First-principles data

gallium aluminum phosphide Ga$_2$AlP$_3$ [I$\bar{4}$m2] / PET-MAD-S 1.6 (machine-learned potential) (remark: without LO-TO splitting) / top zone-centre optical mode: 442 cm^-1
TaSnSe2S2, sheet / GGA-PBEsol / cell length a: 3.581 Å / cell length b: 6.620 Å / mean nearest-neighbor separation: 2.518 Å / out-of-plane distance between the outermost atoms: 3.008 Å
NiNaNO4 [Pnma] / PBE+U / average volume per atom: 13 Å³ per atom
SnNaFBr$_2$ [P4/mmm] / PET-MAD-S 1.6 (machine-learned potential) / K$_0$: 28 GPa
WHfCSi [R3m], -0.8% biaxial strain in the (0001) plane / PET-MAD-S 1.6 (machine-learned potential) / average volume per atom: 14 Å³ per atom
titanium vanadium silicide TiVSi$_4$ [Amm2], +3% uniaxial strain along [001] / PET-OMat-S (machine-learned potential) / energy difference ΔE with respect to the unstrained lattice: 6.147 meV per atom / stress along the uniaxial loading direction (positive for tension): 4.636 GPa
magnesium zirconium oxide MgZrO$_3$ [Cm] / GGA-PBE (remark: doubtful) / reciprocal of the direction-averaged inverse hole effective mass: 4.004 mₑ
intermetallic HfV [P$\bar{6}$m2] / AM05 / density of states N(E) averaged over approximately E$_F$ ± 0.2 eV: 1.426 states/eV per atom / avg. Fermi velocity v$_F$: 2.380 10⁵ m/s / electron spin polarization in an energy window around E$_F$: 44.53 % / maximum local spin moment: 0.947 μB
γ-CuBr [F$\bar{4}$3m], -1% uniaxial strain along [111] / GFN1-xTB (tight binding) / energy difference ΔE with respect to the unstrained lattice: 0.347 meV per atom / stress along the uniaxial loading direction (positive for tension): -0.450 GPa
full-Heusler AlFe$_2$Nb [Fm$\bar{3}$m], -1.5% biaxial strain in the (001) plane / GGA-PBE / minimum optical phonon frequency ω$_{min}$ at the Γ point (imaginary modes negative): 232.2 cm^-1
PbSnSSe [R3m], -1% biaxial strain in the (0001) plane / GGA-PBEsol / cell length a: 4.140 Å / c-axis length: 20.71 Å / ρ: 7.082 g/cm³ / mean nearest-neighbor separation: 2.911 Å / smallest first-neighbour distance of lead: 2.947 Å / longest Pb–neighbour distance in the first coordination sphere: 3.022 Å
Mn2Ir4HgGe [R-3m], +3% biaxial strain in the (0001) plane / GGA-PBE / strain component in the direction normal to (0001): -2.156 %
CdZn3SSe3 [R3m] / DFT-LDA (remark: without LO-TO splitting) / top zone-centre optical mode: 292 cm^-1
C$_3$Si [P$\bar{4}$m2], +2% biaxial strain in the (001) plane, other dimensions held / RPBE / energy difference ΔE with respect to the unstrained lattice: 12.07 meV per atom / mean in-plane normal stress in the tension-positive convention: 11.47 GPa
molybdenum cobalt boride MoCoB [Pnma], +0.5% biaxial strain in the (010) plane / GGA-PBE / average volume per atom: 10 Å³ per atom; vs lab value: unstrained MoCoB (Pnma): volume = 10.39 Å³/atom (diffraction)
BiSbTe$_3$, 2D slab, +1.5% uniaxial strain in its plane, at right angles to a shortest lattice vector / HSE06@PBE / conduction band minimum below the vacuum level: 4.2 eV